Calculated properties

In the lab, Fe2TiO4 (Fd-3m) shows a band gap of 2.12 eV.
Task: estimate the rev-vdW-DF2 result for inverse spinel Fe2TiO4 [Imma].
Answer: computed band-gap energy 0.00 eV

Experiment gives Na2Ga2GeS6 (Fdd2) a band gap of 3.29 eV (orthorhombic).
Task: estimate the vdW-DF-cx result for Na2Ga2GeS6 [Fdd2].
Answer: computed band-gap energy 2.68 eV

Task: estimate the LDA result for TiAu2 [I4/mmm].
Answer: spin moment of titanium 0.20 μB

As measured, Cs2Sb (Pnma) has a = 15.985, b = 6.319, c = 10.995 Å (diffraction, on the paper's own axes).
Q: What does AM05 give for Cs2Sb [Pnma] (remark: it relaxed far from the starting structure)?
A: The a is 16.474 Å, the lattice parameter b is 6.516 Å and the c lattice constant is 10.954 Å.

Task: estimate the vdW-DF-cx, Reuss's bound, as under hydrostatic pressure result for BaZnF4 [Cmc2_1].
Answer: bulk elastic modulus 53 GPa

As measured, NaIO4 (I41/a) has a refractive index of 1.743 (H0_4, tetragonal, at 589 nm, along c).
Task: estimate the HSE06+D3 result for scheelite-type NaIO4 (remark: of the electrons alone, at long wavelengths).
Answer: n 1.69 and birefringence 0.0405

When ZrS2 (P-3m1) is measured, the formation enthalpy is -1.956 eV/atom (298 K).
Task: estimate the r2SCAN+D3 result for 1T-ZrS2.
Answer: formation energy per atom -1.80 eV per atom

In experiments on Na2Ti6O13 (C2/m), the formation enthalpy is -6320 kJ/mol (powder, 298.15 K, hydrofluoric acid solution calorimetry).
Task: estimate the rev-vdW-DF2 result for Na2Ti6O13 [C2/m].
Answer: formation energy per atom -3.06 eV per atom

In the lab, GdPt (Pnma) shows a formation enthalpy of -218.6 kJ/mol (powder, direct synthesis calorimetry).
Q: What does PBE+D3 give for GdPt [Pnma]?
A: The formation energy per atom is -1.19 eV per atom.

Experiment gives Ag5IO6 (R-3c) a band gap of 1.4 eV (optical).
Q: What does r2SCAN with independent particles and HSE06's gap, where absorption reaches 1 per μm give for Ag5IO6 [R-3c] (on the r2SCAN structure) (remark: by direct transitions alone, 0.36 eV above the indirect gap)?
A: The computed optical gap E_opt is 1.47 eV.

Experimentally, AgGaS2 (I-42d) has a band gap of 2.55 eV (chalcopyrite).
Task: estimate the r2SCAN0 result for chalcopyrite AgGaS2 [I-42d] (on the r2SCAN structure).
Answer: computed smallest valence-to-conduction band separation at the same k-point 3.22 eV

Task: estimate the r2SCAN result for NaCrSi2O6 [C2/c].
Answer: formation energy per atom -2.77 eV per atom

In experiments on MgAl2O4 (Fd-3m), the cohesive energy is 6.101 eV per atom.
Task: estimate the RPA result for MgAl2O4 spinel (on the r2SCAN structure).
Answer: atomization energy per atom 5.88 eV per atom

Task: estimate the RPBE result for Ca4PrO(BO3)3 [Cm] (remark: of the electrons alone, at long wavelengths).
Answer: n 1.78 and birefringence 0.0403

When CsF (Fm-3m) is measured, the static permittivity is 8.08 (NaCl structure, 300 K).
Task: estimate the PBEsol result for rock-salt CsF [Fm-3m].
Answer: static k value 10.0

Q: What does revPBE give for LiCa3OsO6 [R-3c]?
A: The formation energy per atom is -2.12 eV per atom.